rhombohedral AuPd₃Sb₆Sn₂ in R3̄, no. 148, Cd_Pd, substituted fraction x = 1/6
functional: HSEsol
density of electronic states g(E) within roughly 0.4 eV on either side of the Fermi level: 0.371 states/eV per atom

L21 Co₂MnSn, Ge_Co, x_Ge = 12.5%
functional: DFT-PBEsol
density of electronic states g(E) within roughly 0.4 eV on either side of the Fermi level: 0.492 states/eV per atom
spin polarization near EF: 2.32 %
net spin magnetization integrated over the cell: 20.39 μB
maximum spin magnetic moment on a single atom: 3.260 μB

cubic Na in Im3̄m, no. 229, Cᵢ⁰, 32-atom supercell
functional: SOGGA
remark: doubtful
density of electronic states g(E) within roughly 0.4 eV on either side of the Fermi level: 0.531 states/eV per atom

hexagonal AgCo in P6̄m2, no. 187, Cd_Ag (next to 9 Ag and 3 Co), substituted fraction x = 1/27
functional: DFT-PBEsol
density of electronic states g(E) within roughly 0.4 eV on either side of the Fermi level: 0.789 states/eV per atom
spin polarization near EF: -56.37 %
net spin magnetization integrated over the cell: 46.06 μB
maximum spin magnetic moment on a single atom: 1.799 μB

tetragonal Ge₂NbSb₂V in P4mm, no. 99
functional: MS-B86bl
density of electronic states g(E) within roughly 0.4 eV on either side of the Fermi level: 0.284 states/eV per atom

monoclinic Al₈Fe₄U in C2/m, no. 12
functional: DFT (LDA)
density of electronic states g(E) within roughly 0.4 eV on either side of the Fermi level: 1.058 states/eV per atom
spin polarization near EF: 21.80 %
maximum spin magnetic moment on a single atom: 1.188 μB
experiment: Al8Fe4U (I4/mmm): ordered moment = 1.08 μB (single crystal, for Fe, 4.2 K, single-crystal neutron diffraction)

rhombohedral Co₈Hf₂NbSc in R3m, no. 160
functional: hybrid DFT (HSE06)
density of electronic states g(E) within roughly 0.4 eV on either side of the Fermi level: 0.804 states/eV per atom

orthorhombic Ir₆MoTa₅ in Amm2, no. 38, distant dopant pair
functional: vdW-DF-cx
density of electronic states g(E) within roughly 0.4 eV on either side of the Fermi level: 0.739 states/eV per atom

cubic BiFr₃ in Fm3̄m, no. 225, Ge_Bi, substituted fraction x = 1/8
functional: DFT-PBEsol
density of electronic states g(E) within roughly 0.4 eV on either side of the Fermi level: 0.487 states/eV per atom

tetragonal Al in I4/mmm, no. 139, Pb_Al, substituted fraction x = 1/36
functional: DFT (LDA)
density of electronic states g(E) within roughly 0.4 eV on either side of the Fermi level: 0.395 states/eV per atom

cubic In₇Pt₃ in Im3̄m, no. 229
functional: hybrid DFT (HSE06)
density of electronic states g(E) within roughly 0.4 eV on either side of the Fermi level: 0.211 states/eV per atom

tetragonal AlB₂Mg₂Rh₅ in P4/mbm, no. 127, C_B, substituted fraction x = 1/8
functional: DFT-PBEsol
density of electronic states g(E) within roughly 0.4 eV on either side of the Fermi level: 0.270 states/eV per atom